monoclinic In2Ga2PSb3 (space group No. 5)
functional: PET-MAD-S 1.6+D3(BJ) (machine-learned potential)
heat of formation: -0.23 eV per atom

(001) orthorhombic cobalt monoboride surface (space group No. 62), 3.9 Å thick
functional: PBE
work function Φ: 5.23 eV

(11-20) rhombohedral CdHgS2 surface (space group No. 160), 8.3 Å thick
functional: HSE06@PBE
computed minimum vertical band gap: 1.987 eV

orthorhombic GaBNP (space group No. 31)
functional: PBEsol
Debye characteristic temperature from elastic data: 760.8 K

(100) monoclinic PtCu6 surface (space group No. 12), 4.3 Å thick
functional: PBE
work function Φ: 4.66 eV

SnGeSe2 (space group P21/m), sheet, 1 layer
functional: HSE06@PBE
remark: doubtful
ionization energy: 4.57 eV

monoclinic TaNb3N4 (space group No. 8), point defect C_N (next to 6 Nb), 1 of 12 replaced
functional: PBEsol
substitution energy E_sub: 1.98 eV

tetragonal Ta3Mo3N4 (space group No. 99)
functional: PBEsol
a: 3.021 Å
unit-cell parameter c: 12.51 Å
ρ: 12.90 g/cm³
mean distance to the closest neighbouring atom: 2.157 Å
smallest interatomic separation: 2.113 Å

beta-ZrSi (space group Cmcm), (110) surface, 3.5 Å film
functional: PBEsol
mean distance to the closest neighbouring atom: 2.544 Å
separation of the film's two opposite outermost atomic planes: 2.009 Å
smallest interatomic separation: 2.450 Å

monoclinic Pt2SeTe3 (space group No. 8)
functional: PBEsol
V/N: 23.0 Å³/atom

(11-20) trigonal Ti2Co2NiSi4 surface (space group No. 156), 7.5 Å thick
functional: PBEsol
density of states within about 0.2 eV of the Fermi energy: 0.720 states/eV per atom

cubic La4Sn3 (space group No. 220)
functional: WC
V/N: 32.7 Å³/atom

Ag (space group R-3m)
functional: SCC-DFTB (tight binding)
V/N: 19.3 Å³/atom
observed: Ag (Fm-3m): volume = 16.87 Å³/atom (diffraction)

rhombohedral In2SeS (space group No. 160), atomically thin sheet, 2-layer stack
functional: optB88-vdW
remark: doubtful
conduction band minimum below the vacuum level: 5.30 eV

(11-20) rhombohedral Si2CGe surface (space group No. 160), 6.7 Å thick
functional: PBEsol
mean distance to the closest neighbouring atom: 2.006 Å
separation of the film's two opposite outermost atomic planes: 6.710 Å
smallest interatomic separation: 1.832 Å

MoSeTe (space group P-6m2), neutral Mo interstitial, 24-atom cell, from the pure elements
functional: rev-vdW-DF2
formation energy E_f: 2.98 eV

cubic MoNiSi (space group No. 216)
functional: PBE+rVV10L
remark: doubtful: it includes the strain energy of another functional's geometry
heat of formation: 0.03 eV per atom

trigonal In3Al3P2Sb4 (space group No. 156), neutral point defect V_P (site 2 of 2), 36-site supercell, all Δμ = 0 relative to the elemental phases
functional: PBEsol
remark: doubtful
formation energy E_f: 2.38 eV

SnGe (space group P63mc), (10-10) surface, 11.2 Å film, hydrogen-capped
functional: PBEsol
surface energy referenced to the bulk and molecular H2: 0.368 J m-2

(11-20) rhombohedral InAlAsSb surface (space group No. 160), 8.8 Å thick
functional: PBE
ionization energy: 4.94 eV

indium nitride, (10-10) slab, approx. thickness 12 Å, Ga instead of the outermost In
functional: PBE0@PBE
ionization energy: 6.46 eV

(001) orthorhombic Pb3SSe2 surface (space group No. 71), 19.2 Å thick
functional: revTPSS
computed energy gap: 0.31 eV

ZrN (space group P63/mmc)
functional: r²SCAN
density of states within about 0.4 eV of the Fermi energy: 0.283 states/eV per atom

Cd2SeTe (space group P3m1), (11-20) surface, 6.7 Å film
functional: PBE0@PBE
computed energy gap: 3.08 eV

trigonal palladium thiophosphate (space group No. 164), atomically thin sheet, layer count 1
functional: r2SCAN+D3(BJ)
conduction band minimum below the vacuum level: 4.62 eV

tetragonal Sr2SnSbP2 (space group No. 99)
functional: PET-OMat-S (machine-learned potential)
V/N: 29.3 Å³/atom

rhombohedral InGaSe2 (space group No. 160), atomically thin sheet, 4-layer stack
functional: PBE+D3(BJ)
electron band mass: 0.15 mₑ

orthorhombic CoMg2Zn2O5 (space group No. 44)
functional: PBE
V/N: 9.8 Å³/atom

monoclinic HgZn7Se4S4 (space group No. 6)
functional: GLLB-SC
electron band mass: 0.14 mₑ

rhombohedral molybdenum disulfide
functional: HSE06@PBE
computed minimum vertical band gap: 2.078 eV

rhombohedral Ga5AlAs6 (space group No. 146), neutral point defect Ga_Al, 48-site supercell, all Δμ = 0 relative to the elemental phases
functional: r2SCAN+rVV10
remark: doubtful: it includes the strain energy of another functional's geometry
formation energy E_f: 0.34 eV

monoclinic ScB7N8 (space group No. 8), neutral point defect V_N (site 5 of 8), 48-atom supercell
functional: rev-vdW-DF2
mean outward relaxation of the nearest neighbours around the defect: 0.023 Å
largest displacement of a host atom: 0.871 Å